Within DFT (PBE), D022 Ga3Nb is found to have an average volume per atom of 16.1 Å3/atom. When it is measured, the volume is 15.65 Å³/atom (293 K, diffraction).

Within PET-OMAD-S (machine-learned potential), CuAu-ordered AsGa2P (#115) is found to have a G_VRH of 40.54 GPa, a Young's modulus (Voigt–Reuss–Hill average) of 102.3 GPa, a second-order elastic constant C11 of 134.0 GPa, a second-order elastic constant C12 of 27.91 GPa, a second-order elastic constant C13 of 53.07 GPa and a second-order elastic constant C33 of 106.5 GPa.

Within PBE+D3, a free-standing 2D crystal of InS is found to have an ionisation energy of 6.41 eV.

A free-standing 2D crystal of PtTe2 (180°-twisted bilayer, Te-on-Te stacking) was studied in HSE06@PBE, where its computed electronic band gap equals 0.62 eV.

Within DFT (PBEsol), BrCd2ClH2O2 (#156) (2/2 SL) is found to have an effective mass of electrons of 0.27 m_0.

Within DFT (PBE), FeNiSeTe (#156) (1/1 SL) is found to have a formation energy per atom of -0.06 eV atom⁻¹.

AlCdGaS4 (#82) (1/1 SL) was studied in SevenNet-0 (machine-learned potential), where its G_VRH equals 19.30 GPa, its Young's modulus (Voigt–Reuss–Hill average) equals 48.88 GPa, its second-order elastic constant C11 equals 49.94 GPa, its second-order elastic constant C12 equals 23.27 GPa, its second-order elastic constant C13 equals 28.67 GPa and its second-order elastic constant C33 equals 54.16 GPa.

SrGaSi (Pmma) (1 + 1 superlattice) was studied in DFT (r2SCAN), where its average nearest-neighbor distance around Ga (CN = 3) equals 2.529 Å.

Within WC, CdSeTeZn (#156) (1/1 SL) is found to have an average volume per atom of 28.1 Å3/atom.

CHf2N3Zr2 (#8) (4/4 SL) was studied in PET-OMat-S (machine-learned potential), where its G_VRH equals 145.8 GPa, its Young's modulus (Voigt–Reuss–Hill average) equals 362.9 GPa, its Hill-averaged Poisson ratio equals 0.245, its vL (polycrystal) equals 6.519 km s⁻¹, its S-wave velocity of the polycrystalline material equals 3.790 km s⁻¹ and its ΘD (elastic) equals 544.8 K.

CuPt-ordered AsIn2Sb (#160) was studied in AM05, where its average volume per atom equals 32.1 Å3/atom.

Within mBJ, Sc2TaNbO8 (Cmmm) (1 + 1 superlattice) is found to have a hole effective mass mh* harmonically averaged over directions of 2.598 m_0.

PtSi2Ti (#31) was studied in WC (remark: doubtful: it includes the strain energy of another functional's geometry), where its formation energy per atom equals -0.64 eV atom⁻¹.

B2FeMn (#31) was studied in DFT (PBE), where its total magnetic moment per atom equals 0.80 μB/atom. Experimentally, B2FeMn (alloy, Pnma) has a saturation moment per atom of 0.6816 μB (magnetometry).

Within SevenNet-0 (machine-learned potential), Ga2AlInSb4 (Pmm2) (1 + 1 superlattice) is found to have an average volume per atom of 31.7 Å3/atom.

A sheet of B2S2Te (two layers, parallel, S over S) was studied in DFT (LDA), where its WF equals 3.80 eV.

Within PET-OMat-S (machine-learned potential), BaMoO6SrW (#99) (1/1 SL) is found to have a bulk modulus B of 153 GPa.

MoSe4W (#187) was studied in MS2 (remark: doubtful: it includes the strain energy of another functional's geometry), where its formation energy per atom equals -0.63 eV atom⁻¹.

Within DFT (LDA), a sheet of InSe (two layers, turned 180°, Se over a hollow) is found to have an electron affinity χ of 4.75 eV.

Within DFT (PBEsol), IIn (#63) is found to have a formation energy per atom of -0.59 eV atom⁻¹. In experiments on IIn (Cmcm), the formation enthalpy is -27.8 kcal/mol, or -0.603 eV/atom (298 K).

O4TiW (#65) (1/1 SL) was studied in DFT (PBE), where its formation energy per atom equals -2.42 eV atom⁻¹.

A free-standing 2D crystal of InTe was studied in PBE+D3, where its ionisation energy equals 5.41 eV.

CsLuSSe (#10) (1/1 SL) was studied in DFT (r2SCAN), where its hole effective mass mh* harmonically averaged over directions equals 0.474 m_0.

Within DFT (PBE), LiNaNb2O6 (#146) is found to have a hole effective mass mh* harmonically averaged over directions of 2.406 m_0.